{"formula": "Sb₃As", "sg": "R3̄m", "case": "+1.5% biaxial strain in the (0001) plane", "xc": "DFT (PBE)", "remark": "without LO-TO splitting", "highest zone-center phonon [cm-1]": 171}
{"formula": "ordered Ge₀.₇₅Si₀.₂₅", "sg": "P4̄m2", "case": "+2% uniaxial strain along [001], other dimensions held", "xc": "GFN1-xTB (tight binding)", "remark": "without LO-TO splitting", "highest zone-center phonon [cm-1]": 306}
{"formula": "ordered ZnZr₀.₅Ti₀.₅O₃", "sg": "R3", "xc": "SevenNet-0 (machine-learned potential)", "remark": "without LO-TO splitting", "highest zone-center phonon [cm-1]": 687}
{"formula": "YGaAl₂N₄", "sg": "P3m1", "xc": "DFT (PBEsol)", "remark": "without LO-TO splitting", "highest zone-center phonon [cm-1]": 786}
{"formula": "MgAgAs-type ScAuSn", "case": "+3% uniaxial strain along [001], other dimensions held", "xc": "DFT (PBE)", "remark": "without LO-TO splitting", "highest zone-center phonon [cm-1]": 186}
{"formula": "hexagonal Na₃Sb", "case": "+0.8% biaxial strain in the (0001) plane", "xc": "DFT (PBEsol)", "remark": "without LO-TO splitting", "highest zone-center phonon [cm-1]": 198}
{"formula": "MnFe₂Co", "sg": "Pmmm", "xc": "MEAM (force field)", "remark": "without LO-TO splitting", "highest zone-center phonon [cm-1]": 307}
{"formula": "CoSbS", "sg": "P2₁3", "case": "-2.4% biaxial strain in the (001) plane", "xc": "PW91", "remark": "without LO-TO splitting", "highest zone-center phonon [cm-1]": 356}
{"formula": "MgTiCo₆C₂", "sg": "P4/mmm", "xc": "DFT (PBEsol)", "remark": "without LO-TO splitting", "highest zone-center phonon [cm-1]": 760}
{"formula": "LaH₂F", "sg": "P6/mmm", "xc": "DFT-LDA", "remark": "doubtful; without LO-TO splitting", "highest zone-center phonon [cm-1]": 1181}
{"formula": "Ga₂AlNP₂", "sg": "Imm2", "case": "at 10 GPa", "xc": "SevenNet-0 (machine-learned potential)", "remark": "without LO-TO splitting", "highest zone-center phonon [cm-1]": 543}
{"formula": "RhAl3", "sg": "Pm-3m", "case": "+2% uniaxial strain along [111], other dimensions held", "xc": "DFT (PBEsol)", "remark": "without LO-TO splitting", "highest zone-center phonon [cm-1]": 366}
{"formula": "ScHf2V", "sg": "Pmm2", "xc": "PET-OMat-S (machine-learned potential)", "remark": "without LO-TO splitting", "highest zone-center phonon [cm-1]": 202}
{"formula": "Li₂SbNbO₆", "sg": "R3̄", "case": "-0.75% uniaxial strain along [0001]", "xc": "DFT (PBE)", "remark": "without LO-TO splitting", "highest zone-center phonon [cm-1]": 782}
{"formula": "rock-salt HfN", "sg": "Fm-3m", "case": "-3% uniaxial strain along [001]", "xc": "DFT (PBE)", "remark": "without LO-TO splitting", "highest zone-center phonon [cm-1]": 574}
{"formula": "HgS", "sg": "P6₃mc", "xc": "r2SCAN meta-GGA", "remark": "without LO-TO splitting", "highest zone-center phonon [cm-1]": 283, "measured": "HgS (P3121): highest zone-centre phonon 342 cm⁻¹ (Raman and infrared spectroscopy)"}
{"formula": "PbGe₉", "sg": "Imm2", "xc": "PET-OMat-S (machine-learned potential)", "remark": "without LO-TO splitting", "highest zone-center phonon [cm-1]": 266}
{"formula": "fluorite-type CoSi₂", "sg": "Fm3̄m", "xc": "GFN1-xTB (tight binding)", "remark": "without LO-TO splitting", "highest zone-center phonon [cm-1]": 336}
{"formula": "PtRu₆CuAl₈", "sg": "Pmmm", "xc": "SevenNet-l3i5 (machine-learned potential)", "remark": "without LO-TO splitting", "highest zone-center phonon [cm-1]": 384}
{"formula": "ordered Sr₀.₅Ca₀.₅O", "sg": "R3̄m", "xc": "DFT-LDA", "remark": "without LO-TO splitting", "highest zone-center phonon [cm-1]": 465}
{"formula": "H2FeO2", "sg": "P-3m1", "xc": "rev-vdW-DF2", "remark": "without LO-TO splitting", "highest zone-center phonon [cm-1]": 3599, "measured": "highest zone-centre phonon 3624 cm⁻¹ (powder, 295 K, infrared absorption)"}
{"formula": "Nb₂Zr₂C₃N", "sg": "R3̄m", "xc": "PET-MAD-S 1.6 (machine-learned potential)", "remark": "without LO-TO splitting", "highest zone-center phonon [cm-1]": 637}
{"formula": "ordered Ga₀.₅Al₀.₅As₀.₅Sb₀.₅", "sg": "P3m1", "case": "+3.6% uniaxial strain along [1-100]", "xc": "DFT (PBE)", "remark": "without LO-TO splitting", "highest zone-center phonon [cm-1]": 338}
{"formula": "Hf₂ZrMoN₄", "sg": "P2/m", "xc": "PET-OMat-S (machine-learned potential)", "remark": "without LO-TO splitting", "highest zone-center phonon [cm-1]": 546}